Calculations on Bi₂Ba₂O₂S₃ (space group C2/m) ((100)-plane biaxial strain: -1.5%) with DFT-PBEsol (remark: without LO-TO splitting) yield an ω_max(Γ) of 547 1/cm. With DFT (LDA), we obtain for Pb₂SnSiO₈ (space group Immm) (remark: doubtful: the gap is so narrow that the bands may be crossed or inverted) a computed min. direct gap of 0.397 eV. With r2SCANh+SOC, we obtain for SrPtTeO6 (space group P312) a computed band gap of 3.5 eV. Calculations on Ca₂GeSiN₄ (space group I4̄) with DFT (r2SCAN) yield a static k value of 15. With DFT (r2SCAN), we obtain for Al₂NaKPo₃Te (space group C2) a volume per atom of 33 Å3/atom. Calculations on Ag2HgGeS4 (space group I-4) with MACE-MPA-0 (machine-learned potential) yield a formation energy of -0.2 eV/atom. Calculations on baddeleyite-type titanium dioxide (space group P2₁/c) with DFT-PBEsol yield a static k value of 27. In experiments on TiO2 (rutile, P42/mnm), the static permittivity is 100 (298 K). With DFT (r2SCAN), we obtain for Zn₃MgS₃Se (space group R3m) (at the lattice parameters of CdZn₃S₃Se) a mean distance to the closest neighbouring atom of 2.395 angstrom and an average distance from the Mg site to its 4 nearest neighbors of 2.477 angstrom. With WC, we obtain for Ni₂ZrSi₂ (space group I4/mmm) ((001)-plane biaxial strain: +1.2%) a computed band gap of 0.0 eV. With MS1, we obtain for Cs2NaCdF6 (space group Fm-3m) (+1.2% biaxial strain in the (001) plane) a density of electronic states g(E) within roughly 0.2 eV on either side of the Fermi level of 0.879 states/eV per atom, an E(ε) − E(0) of 0.604 meV atom⁻¹ and an average in-plane stress (σ_xx + σ_yy)/2 (tensile > 0) of 0.680 GPa. With DFT-PBEsol, we obtain for Ge₅Si (space group Imm2) a volume per atom of 22 Å3/atom. With DFT-PBEsol, we obtain for NiMoTi₂ (space group P4/mmm) a lowest zone-centre optic mode frequency (negative when imaginary) of 115.8 1/cm. With DFT-PBEsol, we obtain for BaAl2S4 (space group I422) a lowest zone-centre optic mode frequency (negative when imaginary) of 45.62 1/cm, an average high-frequency dielectric constant of 4.657, a mean linear thermal expansivity at 300 K of 13.12 10⁻⁶/K, a CTE perpendicular to c at 300 K of 16.82 10⁻⁶/K, a CTE ∥ c at 300 K of 5.705 10⁻⁶/K and a Grüneisen coefficient at a temperature of 300 K of 0.950. Calculations on NaH₂N (space group P4̄2₁m) ((001)-plane biaxial strain: -1.5%) with r2SCAN+D3(BJ) yield an E(ε) − E(0) of 0.846 meV atom⁻¹ and an average in-plane stress (σ_xx + σ_yy)/2 (tensile > 0) of -0.976 GPa. Calculations on PtPd2NiGe2 (space group P-4m2) with MS2 (remark: doubtful: it includes the strain energy of another functional's geometry) yield a formation energy of -0.5 eV/atom. With DFT (r2SCAN), we obtain for chalcopyrite MgSnAs2 (space group I-42d) a lowest zone-centre optic mode frequency (negative when imaginary) of 67.48 1/cm, an average κ_L at 300 K of 13.63 W/(m K), a lattice thermal conductivity κ_⊥ (normal to c) at 300 K of 13.45 W/(m K), a c-axis component of the lattice thermal conductivity tensor at 300 K of 13.99 W/(m K) and an average κ_L at 300 K (isotopically pure) of 13.91 W/(m K). With vdW-DF-cx, we obtain for Pd₂HfO₆ (space group P3̄1m) a lowest zone-centre optic mode frequency (negative when imaginary) of 152.7 1/cm. With PET-MAD-S 1.6+D3(BJ) (machine-learned potential), we obtain for Ga₃AlP₄ (space group P3m1) (+1.8% shear, axes [0001] and [11̄00]) (remark: without LO-TO splitting) an ω_max(Γ) of 459 1/cm. With optB88-vdW, we obtain for AlRbSi (space group P6̄m2) a formation energy of -0.2 eV/atom. Calculations on Ag₂AlTi (space group Cmcm) with hybrid DFT (HSE06) yield a formation energy of 0.0 eV/atom. Calculations on In₆P₄SbAs (space group Cm) with rVV10 (remark: doubtful: it includes the strain energy of another functional's geometry) yield a formation energy of -0.1 eV/atom. With optB88-vdW, we obtain for SnTi₂ (space group P6₃/mmc) (remark: doubtful) a density of electronic states g(E) within roughly 0.2 eV on either side of the Fermi level of 0.599 states/eV per atom. Calculations on AlIrF6 (space group R-3) with PET-OMAD-S (machine-learned potential) yield a bulk modulus K of 41 GPa. With PET-OMat-S+D3(BJ) (machine-learned potential), we obtain for Sr2SCl2 (space group P-3m1) (remark: without LO-TO splitting) an ω_max(Γ) of 224 1/cm. With hybrid DFT (HSE06), we obtain for BaSr3AsBiO (space group I4mm) a formation energy of -1.7 eV/atom. With rVV10, we obtain for MnS₂ (manganese disulfide) (space group P3̄m1) (remark: without LO-TO splitting) an ω_max(Γ) of 340 1/cm. In the lab, MnS2 (pyrite, Pa-3) shows a highest zone-centre phonon of 480 cm⁻¹ (powder, Raman scattering in diamond anvil cell). Calculations on HHgCl₃ (space group P1̄) (at 3 gigapascals) with HSE06+D3 (remark: without LO-TO splitting) yield an ω_max(Γ) of 2658 1/cm. Calculations on AgK₃Rb₂O₂Te (space group Pmm2) with DFT (r2SCAN) yield a volume per atom of 32 Å3/atom. With PBEsol+SOC, we obtain for FeB (space group Cmcm) a density of electronic states g(E) within roughly 0.2 eV on either side of the Fermi level of 0.745 states/eV per atom, a largest atomic spin magnetic moment of 1.533 μB and a largest absolute orbital contribution to an atom's magnetic moment of 0.027 μB. Experiment gives FeB (Pnma) an ordered moment of 1.1 μB (for Fe, 4 K, magnetisation). With B1WC, we obtain for Ca2ZnO3 (space group Cc) a computed min. direct gap of 4.085 eV. With DFT (r2SCAN), we obtain for AlBN2 (space group R3m) (+1.5% uniaxial strain along [0001]) a mean transverse normal strain of -0.203 %. With DFT-PBEsol, we obtain for TaLi₃S₃Te (space group R3m) (remark: doubtful) an electron effective mass m* of 1.71 m0.